Calculated properties

- As2Br2ClI3, sheet: MS2 calculated electronic band gap 2.59 eV
- wurtzite ZnS in P63mc, started as wurtzite: Stillinger-Weber (force field) C44 20.39 GPa; vs measured: C44 28.6 GPa
- LaRu3Si2 in #191: PET-MAD-S 1.6 (machine-learned potential) (remark: without LO-TO splitting) ω_max(Γ) 396 cm^-1
- ordered Ga0.25Al0.75N in #6: PBE calculated electronic band gap 3.39 eV; vs measured: Ga0.25Al0.75N (alloy, wurtzite, P63mc): band gap 5.25 eV (film, 300 K, deep-UV photoluminescence)
- ordered Cd0.5Hg0.5S0.2Se0.8 in #8: Stillinger-Weber (force field) volume 27.3 A^3/atom
- ordered InAs0.4Sb0.6 in #160, external pressure of 0.5 GPa: PBE volume 33.3 A^3/atom
- Co2PtNiGe8 in #12, (001)-plane biaxial strain: +1.6%: r2SCAN volume 15.8 A^3/atom
- TaPBr in #164: PBE+D3(BJ) volume 19.0 A^3/atom
- MgMn2Se3 in #63, (001)-plane biaxial strain: +3%: BLYP magnetic moment 0.00 μB per atom
- MoSSe in P-6m2: r2SCAN+D3(BJ) volume 19.1 A^3/atom
- ordered InP0.5As0.5 in #115: PBE+rVV10L (remark: doubtful) C44 32.77 GPa, ν_VRH 0.315, empirically estimated Vickers hardness 3.566 GPa, longitudinal sound velocity vl (polycrystalline) 4.163 km s⁻¹, transverse acoustic velocity vT in polycrystalline form 2.163 km s⁻¹, elastic-constant Debye temperature TD 238.5 K
- ordered W0.75Mo0.25S2 in #25, (010)-plane biaxial strain: -0.8%: GFN1-xTB (tight binding) directionally averaged hole effective mass (harmonic mean) 0.776 mₑ, E(ε) − E(0) 1.559 meV per atom, direction-averaged in-plane stress σip (positive for tension) -1.853 GPa
- KTaO3 in #221, (001)-plane biaxial strain: -3.6%: PBEsol volume 12.0 A^3/atom; vs measured: unstrained KTaO3 (Pm-3m): volume 12.69 Å³/atom (298 K, diffraction)
- CoAg2Cu in #10: revPBE calculated electronic band gap 0.00 eV
- B2 TiRu in #221, (110)-plane biaxial strain: +0.8%: PBEsol density 8.675 g/cm³, average nearest-neighbor distance 2.632 Å, shortest bond length from Ti to its first coordination sphere 2.632 Å, maximum first-shell Ti–neighbour separation r_max 2.659 Å, strain perpendicular to the (110) plane -0.722 %
- Co4Pd3Ni in Amm2: PBEsol E_form 0.07 eV/atom
- Ag2CuSn in #31, -1.5% biaxial (001) strain at constant perpendicular cell length: PET-MAD-S 1.6 (machine-learned potential) E(ε) − E(0) 5.064 meV per atom, direction-averaged in-plane stress σip (positive for tension) -3.260 GPa
- SnSi2CGe2 in #44, (001)-plane biaxial strain: +1.2%: PBEsol lattice constant a 3.659 Å, lattice parameter b 3.883 Å, cell parameter along the c axis 16.27 Å, density 4.772 g/cm³, average nearest-neighbor distance 2.238 Å, shortest bond length from Si to its first coordination sphere 2.044 Å
- Cs2PtH3F3 in #42: r2SCAN volume 19.4 A^3/atom
- ordered Ga0.5Al1.5O3 in #146: HSE06@PBE calculated electronic band gap 6.62 eV; vs measured: Ga0.5Al1.5O3 (alloy, R-3c): band gap 7.88 eV (film, XPS energy-loss onset)
- BaSr2Hf3O9 in #65: PBE CBM effective mass 0.48 mₑ
- HfZrV2S8 in P2/m, spins ferromagnetic: r2SCAN+rVV10 magnetic moment 0.17 μB per atom
- antifluorite Na2O, +4.5% shear, axes [001] and [110]: LDA CBM effective mass 0.33 mₑ
- HfCo5NiGe6 in #35, +0.75% axial strain in the [100] direction: PBEsol magnetic moment 0.04 μB per atom
- ordered BaHf0.5Zr0.5O3 in #123, -1.5% axial strain in the [110] direction: SevenNet-0 (machine-learned potential) E(ε) − E(0) 2.448 meV per atom, σ (uniaxial, tension positive) -3.460 GPa
- rutile RhO2: PBEsol electronic density of states near the Fermi level (within about 0.2 eV) 0.611 states/eV per atom
- HfMn3Fe3SiGe5 in #3, +1.6% biaxial (100) strain at constant perpendicular cell length: AM05 magnetic moment 0.76 μB per atom
- RbLaAu4O8 in I-4, -3.6% biaxial strain in the (001) plane: SCAN calculated Eg (direct) 1.991 eV
- PtNi3Ge4 in #6, (100)-plane biaxial strain: +1%: PBE lattice constant a 5.411 Å, lattice parameter b 3.600 Å, cell parameter along the c axis 6.036 Å, density 9.344 g/cm³, average nearest-neighbor distance 2.398 Å, shortest bond length from Pt to its first coordination sphere 2.461 Å
- ordered Ga0.25Al0.75As0.75Sb0.25 in #44: PBE (remark: doubtful: it includes the strain energy of another functional's geometry) relative energy E_rel (reference: R3m ordering) 2.419 meV per atom
- Pt2InP in Pmn21: PET-OMAD-S (machine-learned potential) E_form -0.47 eV/atom
- PbCdS2O6 in Pm: PBEsol density 5.919 g/cm³, average nearest-neighbor distance 1.731 Å, lattice constant a 4.363 Å, lattice parameter b 5.235 Å, cell parameter along the c axis 6.210 Å, cell angle beta (conventional cell) 108.4 degrees